Calculations on EuH2 [P4_2/mnm] with PBEsol yield a calculated density of 5.296 g/cc, a mean NN distance of 2.272 Å, an a of 4.978 Å, a cell length c of 3.896 Å and a closest interatomic contact involving europium of 2.272 Å.
With PBE, we obtain for BaNiSnTe4 [I-4] a calculated density of 6.117 g/cc, a mean NN distance of 2.750 Å, an a of 9.086 Å, a cell length c of 5.426 Å and an average nearest-neighbor distance at the 4-coordinate Ni site of 2.562 Å.
Calculations on In3Ga2AlSb6 [C222] with PBEsol yield a calculated density of 5.433 g/cc, a mean NN distance of 2.707 Å, an a of 6.318 Å, a lattice parameter b of 18.92 Å, a cell length c of 6.349 Å and an average nearest-neighbor distance at the 4-coordinate Sb site of 2.740 Å.
Calculations on ordered Hf0.25Zr0.75Se2 [P-4m2] with r2SCAN yield a calculated density of 6.246 g/cc, a mean NN distance of 2.671 Å, an a of 4.623 Å, a cell length c of 13.48 Å and an average nearest-neighbor distance at the 2-coordinate Se site of 2.671 Å.
With PBEsol, we obtain for TiMoCo4 [F-43m] a calculated density of 8.970 g/cc, a mean NN distance of 2.444 Å, an a of 6.550 Å and an average nearest-neighbor distance at the 16-coordinate Ti site of 2.745 Å.
With r2SCAN, we obtain for NbS [F-43m] a calculated density of 5.045 g/cc, a mean NN distance of 2.373 Å, an a of 5.480 Å and a closest interatomic contact involving niobium of 2.373 Å.
With PBE, we obtain for Al [P6/mmm] a calculated density of 2.611 g/cc, a mean NN distance of 2.706 Å, an a of 4.642 Å, a cell length c of 2.759 Å and an Al-site bond distance averaged over the first neighbor shell of 2.916 Å. Measurements on Al (phase not stated) find a density of 2.7 g/cm³ (4.2 K, 99.7% purity).
Calculations on AuZnAl [F-43m] with PBE yield a calculated density of 8.559 g/cc, a mean NN distance of 2.632 Å, an a of 6.078 Å and an average nearest-neighbor distance at the 4-coordinate Zn site of 2.632 Å.
With PBEsol, we obtain for YSc2Ga2N5 [R-3m] a calculated density of 5.837 g/cc, a mean NN distance of 2.208 Å, an a of 3.184 Å, a cell length c of 37.75 Å and an average nearest-neighbor distance at the 6-coordinate Ga site of 2.179 Å.
Calculations on InGaNSb [R3m] with PBEsol yield a calculated density of 6.215 g/cc, a mean NN distance of 2.181 Å, an a of 3.874 Å, a cell length c of 19.75 Å and an average nearest-neighbor distance at the 4-coordinate N site of 2.209 Å.
With PBE, we obtain for cubic perovskite RbGeBr3 a calculated density of 3.834 g/cc, a mean NN distance of 3.013 Å, an a of 5.564 Å and an average nearest-neighbor distance at the 6-coordinate Ge site of 2.782 Å.
Calculations on ZnB2I8 [P-3m1] with PBE+D3(BJ) yield a calculated density of 4.351 g/cc, a mean NN distance of 2.304 Å, an a of 7.526 Å, a cell length c of 8.578 Å and an average nearest-neighbor distance at the 6-coordinate Zn site of 2.908 Å.
With r2SCAN, we obtain for AgZn2GaS4 [Pmn2_1] a calculated density of 4.418 g/cc, a mean NN distance of 2.322 Å, an a of 7.797 Å, a lattice parameter b of 6.618 Å, a cell length c of 6.361 Å and an average nearest-neighbor distance at the 4-coordinate Zn site of 2.342 Å.
With PBEsol, we obtain for cubic WO3 (uniaxially strained by -3% along [110]) a calculated density of 7.079 g/cc, a mean NN distance of 1.894 Å, a minimum first-shell distance around O of 1.892 Å, a maximum first-shell bond length around oxygen of 1.902 Å and a strain averaged over the two transverse directions of 1.039 %. Experimentally, unstrained WO3 (P21/c) has a density of 7.16 g/cm³ (crystalline, approximate).
Calculations on ZnNiO2 [R-3m] with PBEsol yield a calculated density of 6.957 g/cc, a mean NN distance of 2.095 Å, an a of 2.984 Å, a cell length c of 14.49 Å and an average nearest-neighbor distance at the 6-coordinate Zn site of 2.122 Å.
Calculations on CuB2I8 [P-3m1] with PBE+D3(BJ) yield a calculated density of 4.865 g/cc, a mean NN distance of 2.297 Å, an a of 7.548 Å, a cell length c of 7.613 Å and an average nearest-neighbor distance at the 6-coordinate Cu site of 2.834 Å.
Calculations on NbMoN2 [P3m1] with PBEsol yield a calculated density of 7.338 g/cc, a mean NN distance of 1.951 Å, an a of 3.092 Å, a cell length c of 5.928 Å and an average nearest-neighbor distance at the 4-coordinate Mo site of 2.014 Å.
Calculations on Zn3O4 [Fd-3m] with PBEsol (remark: doubtful) yield a calculated density of 5.817 g/cc and a mean NN distance of 1.968 Å.
With PBEsol, we obtain for C7Sn [P3m1] a calculated density of 5.391 g/cc, a mean NN distance of 1.635 Å, an a of 2.611 Å, a cell length c of 10.58 Å and an average nearest-neighbor distance at the 4-coordinate C site of 1.702 Å.
With PBEsol, we obtain for ordered Ga0.5In0.5N [Cm] a calculated density of 7.922 g/cc, a mean NN distance of 2.118 Å, an a of 16.39 Å, a lattice parameter b of 3.136 Å, a cell length c of 5.516 Å and an angle between the a and c axes of the conventional cell of 109.4 degrees.
Calculations on TaWCrAsP2 [Cm] with LDA yield a calculated density of 10.77 g/cc, a mean NN distance of 2.413 Å, an a of 6.387 Å, a lattice parameter b of 6.411 Å, a cell length c of 8.487 Å and an angle between the a and c axes of the conventional cell of 100.8 degrees.
With PBEsol, we obtain for KCuO [I4/mmm] a calculated density of 3.443 g/cc, a mean NN distance of 2.101 Å, an a of 9.168 Å, a cell length c of 5.446 Å and an average nearest-neighbor distance at the 4-coordinate K site of 2.702 Å. Experiment gives it a = 9.35, c = 5.44 Å (diffraction). Experiment gives KCuO (KAgO type, I-4m2) a density of 3.32 g/cm³ (X-ray density).
With PBE, we obtain for FeVO4 [Cmmm] (remark: not the ground state) a calculated density of 4.694 g/cc, a mean NN distance of 1.882 Å, an a of 6.405 Å, a lattice parameter b of 6.756 Å, a cell length c of 2.792 Å and an average nearest-neighbor distance at the 6-coordinate Fe site of 1.966 Å. As measured, FeVO4 (P-1) has a density of 3.68 g/cm³.
With PBEsol, we obtain for HfO2 [Pbca] a calculated density of 8.986 g/cc, a mean NN distance of 2.045 Å, an a of 5.511 Å, a lattice parameter b of 9.844 Å, a cell length c of 5.736 Å and an average nearest-neighbor distance at the 6-coordinate Hf site of 2.083 Å. When it is measured, a = 5.06, b = 10.017, c = 5.228 Å (diffraction, on the paper's own axes). When HfO2 (tetragonal, P42/nmc) is measured, the density is 10010 kg/m³.
Calculations on SnSi7 [P3m1] with PBEsol yield a calculated density of 3.040 g/cc, a mean NN distance of 2.381 Å, an a of 3.912 Å, a cell length c of 13.00 Å and an average nearest-neighbor distance at the 4-coordinate Sn site of 2.523 Å.
Calculations on CuAu-ordered In0.5Ga0.5P with r2SCAN yield a calculated density of 4.475 g/cc, a mean NN distance of 2.425 Å, an a of 4.001 Å, a cell length c of 5.713 Å and an average nearest-neighbor distance at the 4-coordinate P site of 2.460 Å.
Calculations on Al2BAs3 [P3m1] with PBE yield a calculated density of 3.929 g/cc, a mean NN distance of 2.287 Å, an a of 3.842 Å, a cell length c of 9.572 Å and an average nearest-neighbor distance at the 4-coordinate Al site of 2.426 Å.
With r2SCAN+D3(BJ), we obtain for GaB7P8 [Pmm2] a calculated density of 2.379 g/cc, a mean NN distance of 1.878 Å, an a of 3.273 Å, a lattice parameter b of 14.65 Å, a cell length c of 5.723 Å and an average nearest-neighbor distance at the 3-coordinate Ga site of 2.042 Å.
With LDA, we obtain for TiNbCu4 [F-43m] a calculated density of 8.583 g/cc, a mean NN distance of 2.517 Å, an a of 6.736 Å and an average nearest-neighbor distance at the 6-coordinate Cu site of 2.382 Å.
Calculations on SnSi2CO8 [P-4m2] with PBEsol yield a calculated density of 2.511 g/cc, a mean NN distance of 1.536 Å, an a of 5.159 Å, a cell length c of 7.824 Å and an average nearest-neighbor distance at the 4-coordinate C site of 1.388 Å.
With PBEsol, we obtain for ordered Mg0.5Zn0.5S0.5Se0.5 [P3m1] a calculated density of 3.697 g/cc, a mean NN distance of 2.384 Å, an a of 4.003 Å, a cell length c of 6.498 Å and an average nearest-neighbor distance at the 4-coordinate Mg site of 2.471 Å.
Calculations on YSc2InN4 [R3m] with PBE yield a calculated density of 5.717 g/cc, a mean NN distance of 2.312 Å, an a of 3.316 Å, a cell length c of 32.00 Å and an average nearest-neighbor distance at the 6-coordinate In site of 2.355 Å.